BLYP gives Fe4O5 (No. 63) (remark: in its own antiferromagnetic order) a net magnetic moment μ of 0.0 μB/atom.
In the lab, RbSb (P212121) shows a band gap of 0.88 eV. HLE17 predicts that RbSb (No. 19) (r2SCAN+rVV10 optimized structure) has a calculated bandgap of 0.9 eV.
As measured, GdN (Fm-3m) has a formation enthalpy of -331 kJ/mol (rock salt). rVV10 predicts that GdN (Fm-3m) has a heat of formation of -1.7 eV/atom.
In the lab, CMo (phase not stated) shows a formation enthalpy of -8.368 kJ/mol (298 K). LAK predicts that γ'-CMo (No. 194) has a heat of formation of 0.2 eV/atom.
Experimentally, Cs2O4S (Pnma) has a formation enthalpy of -1444.3 kJ/mol (orthorhombic, 298 K). r²SCAN0 gives β-Cs2O4S a heat of formation of -2.1 eV/atom.
BEEF-vdW predicts that Ni3S2 (No. 155) has a net magnetic moment μ of 0.0 μB/atom.
Experiment gives INa (Fm-3m) a shear modulus of 8.5 GPa (polycrystal, 298 K), a Young's modulus of 21.85 GPa (NaCl structure, polycrystal, 298 K, Voigt-Reuss-Hill average of single-crystal constants, from single-crystal elastic constants), a Poisson's ratio of 0.25 (298.15 K), a C11 of 30.2 GPa (cubic, single crystal, 298 K) and a C12 of 9.12 GPa (cubic, single crystal). OFR2 predicts that INa (No. 225) has a shear modulus of a randomly oriented polycrystal of 10.0 GPa, an E (polycrystalline average) of 25.4 GPa, an effective isotropic Poisson ratio of 0.265, a single-crystal elastic constant C11 of 38.1 GPa, a single-crystal elastic constant C12 of 8.0 GPa and a single-crystal elastic constant C13 of 8.0 GPa.
When SZn (phase not stated) is measured, the refractive index is 2.3 (at 1000 nm). When SZn (wurtzite, P63mc) is measured, the size of the birefringence is 0.004 (single crystal, at 1400 nm). revPBE gives wurtzite SZn (No. 186) (remark: of the electrons alone, at long wavelengths) an index of refraction of 2.40 and a birefringence of 0.0223.
In experiments on CaF2 (Fm-3m), the electronic permittivity is 2.056 (at visible frequencies). HSE06+D3 gives CaF2 (Fm-3m) an optical dielectric constant of 2.12.
Experiment gives AlAs (F-43m) an electronic permittivity of 8.16. LDA gives AlAs an optical dielectric constant of 9.44.
As measured, FeTiO3 (R-3) has a = 5.093, c = 14.055 Å (ilmenite). LAK predicts that ilmenite FeTiO3 (R-3) has an a of 5.134 Å and a length of lattice vector c of 13.846 Å.
As measured, BrCs (Pm-3m) has a formation enthalpy of -395 kJ/mol, or -2.05 eV/atom (298 K). vdW-DF-cx gives CsCl-type BrCs (No. 221) a heat of formation of -1.9 eV/atom.
PBE+D3 gives BFeO4Pb (No. 62) (remark: D3 may have made this false) a K_0 of 68 GPa.
Experiment gives Cl6Cs2FeNa (Fm-3m) a band gap of 2.48 eV (cubic ordered double perovskite, single crystal, 90 K, optical absorption). LC-ωPBE predicts that cubic Cl6Cs2FeNa (cell and atomic positions from r²SCAN+U+rVV10) has a calculated smallest valence-to-conduction band separation at the same k-point of 8.46 eV.
In experiments on GaGd4S9Sb (Aea2), a = 13.573, b = 13.896, c = 14.098 Å (293 K, diffraction, on the paper's own axes). vdW-DF2 predicts that GaGd4S9Sb (No. 41) has an a of 14.005 Å, a unit-cell parameter b of 14.445 Å and a length of lattice vector c of 14.632 Å.
As measured, CeIn3 (Pm-3m) has a = 4.687 Å. B3LYP predicts that CeIn3 (No. 221) has an a of 4.819 Å.
r²SCAN gives Ba2Ge2O8Ti (No. 35) (structure relaxed with r2SCAN+D4) an optical dielectric constant of 3.29.
rev-vdW-DF2 gives KZn4(BO3)3 (P2/c) a heat of formation of -2.0 eV/atom.
r²SCAN predicts that spodumene (AlLiO6Si2) has a binding energy per atom relative to free atoms of 6.17 eV/atom.
HSE06 predicts that Rb2In2(Te4O10)(TeO3)2 (P-1) (on the r2SCAN structure) has a calculated bandgap of 4.3 eV.
When OsSb2 (Pnnm) is measured, a = 5.938, b = 6.696, c = 3.204 Å (298 K, diffraction, on the paper's own axes). PBE0 predicts that OsSb2 (Pnnm) has an a of 5.940 Å, a unit-cell parameter b of 6.692 Å and a length of lattice vector c of 3.207 Å.
When KMnF3 (Pm-3m) is measured, the shear modulus is 32.5 GPa (VRH average of elastic constants of Aleksandrov et al.), the Poisson's ratio is 0.294 (perovskite, single crystal, 298 K, Hill average of single-crystal constants, ultrasonic pulse), the C11 is 114.6 GPa (perovskite, single crystal, 298 K, Brillouin light scattering) and the C12 is 40.5 GPa (cubic, single crystal, Brillouin scattering). r²SCAN+U gives cubic perovskite KMnF3 (Pm-3m) a shear modulus of a randomly oriented polycrystal of 31.5 GPa, an E (polycrystalline average) of 82.1 GPa, an effective isotropic Poisson ratio of 0.302, a single-crystal elastic constant C11 of 128 GPa, a single-crystal elastic constant C12 of 39.6 GPa and a single-crystal elastic constant C13 of 39.6 GPa.
Experiment gives ZrFe2 (Fd-3m) a volume of 14.83 Å³/atom (diffraction). r²SCAN+rVV10 gives C15 ZrFe2 (Fd-3m) a cell volume per atom of 15 A^3/atom.
When As2Si (Pa-3) is measured, a = 6.023 Å (diffraction). MS2 predicts that pyrite-type As2Si (No. 205) has an a of 5.969 Å.
RPBE gives MgCu2-type Al2La a single-crystal elastic constant C33 of 132 GPa, a single-crystal elastic constant C44 of 40.6 GPa and a single-crystal elastic constant C66 of 40.6 GPa.
r²SCAN+rVV10 predicts that C15 NbCo2 (Fd-3m) has a spin magnetic moment of Nb of 0.28 Bohr magnetons and a spin magnetic moment of Co of 1.59 Bohr magnetons.
r²SCAN gives tetragonal CdP2 a static dielectric constant of 11.
HSE06 predicts that CdCl2-type Cl2Co (remark: in its own antiferromagnetic order) has a net magnetic moment μ of 0.0 μB/atom.
As measured, BaSnO3 (Pm-3m) has a Debye temperature of 497 K (cubic, single crystal, calorimetric). r²SCANh predicts that cubic BaSnO3 (Pm-3m) has a Debye temperature of 525 K.
In experiments on Ga2O4Zn (Fd-3m), the Young's modulus is 227 GPa (polycrystal). BLYP predicts that spinel Ga2O4Zn has a shear modulus of a randomly oriented polycrystal of 76.7 GPa, an E (polycrystalline average) of 198 GPa, an effective isotropic Poisson ratio of 0.289, a single-crystal elastic constant C11 of 219 GPa, a single-crystal elastic constant C12 of 125 GPa and a single-crystal elastic constant C13 of 125 GPa.
When BNaO2 (R-3c) is measured, the formation enthalpy is -1958.1 kJ/mol for Na2B2O4 (298 K). optB86b-vdW gives BNaO2 (No. 167) a heat of formation of -2.4 eV/atom.
HSE06 gives zircon-type HoO4P (remark: 4f levels left out) a calculated bandgap of 8.1 eV.